DFT results

Compound & Symmetry & Case & Functional & Remark & Result & lab value \\
\hline
CaPt5In2 & I4/mmm & - & DFT-r2SCAN & - & net magnetic moment μ 0.00 μB per atom & - \\
MnVSe3F & Cm & - & r2SCAN+rVV10 & - & net magnetic moment μ 0.83 μB per atom & - \\
Hf3WN6 & P2221 & - & DFT-r2SCAN & - & volume 12.3 A^3/atom & - \\
CuMn2O3 & Cm & - & r2SCAN+U & - & largest atom-resolved magnetic moment 3.88 Bohr magnetons; magnetic polarization J 0.00 T; energy of the lowest non-ferromagnetic order relative to the ferromagnetic state -89 meV per magnetic atom & - \\
Nb6Mo2CN & Fm-3m & - & DFT-r2SCAN & - & ρ 8.27 g/cc; E_hull (compound itself excluded from the hull) 373 meV/atom; E_coh 6.40 eV atom⁻¹; density of states at the Fermi energy 1.36 per eV per atom & - \\
MgVO2 & P21/c & - & DFT-r2SCAN & - & calculated electronic band gap 0.91 eV & - \\
AgScO2(10-11) slab & R-3m & - & DFT-r2SCAN & perhaps lowered by a distortion & surface energy γ 0.97 J/m² & - \\
MoNi2Cu & Pmmm & - & DFT-r2SCAN & - & volume 11.9 A^3/atom & - \\
Fe3Ni3Sb4 & P2/m & - & r2SCAN+rVV10 & the magnetic order is undecided & largest atom-resolved magnetic moment 2.82 Bohr magnetons; magnetic polarization J 0.56 T; magnitude of the spin polarisation P at the Fermi energy 21 %; energy of the lowest non-ferromagnetic order relative to the ferromagnetic state 0.0 meV per magnetic atom & - \\
Nb6Mn6BeSi3BP & P3 & - & DFT-r2SCAN & - & net magnetic moment μ 0.00 μB per atom & - \\
ScC3Bi4 & P3 & - & r2SCAN+rVV10 & - & ΔEf -0.18 eV atom⁻¹ & - \\
Co3Se4 & C2/c & - & DFT-r2SCAN & - & volume 16.9 A^3/atom & Co3Se4 (C2/m): volume = 16.29 Å³/atom (diffraction) \\
InGaN2 & Pna21 & light: sun, lifetime: 1, gap: HSE06, bands: semilocal & a photovoltaic cell's simulation (drift-diffusion, with HSE06's gap and AMSET on r2SCAN's bands) & - & power conversion efficiency (PCE) under sunlight 18.3 %; Voc (solar illumination) 1.07 V; short-circuit current density Jsc normalized to solar irradiance 206 mA/W; fill factor (FF) under sunlight 83 % & - \\
Cd2PbAs2 & P-3m1 & - & r2SCAN+rVV10 & - & shear modulus G 29 GPa; Young's modulus E 76 GPa & - \\
Li2CaCrC2H2 & P63/mmc & - & DFT-r2SCAN & - & net magnetic moment μ 0.00 μB per atom & - \\
Ni2GeO4 & Fd-3m & - & DFT-r2SCAN & - & ρ 6.07 g/cc; E_hull (compound itself excluded from the hull) -47 meV/atom; E_coh 5.01 eV atom⁻¹ & - \\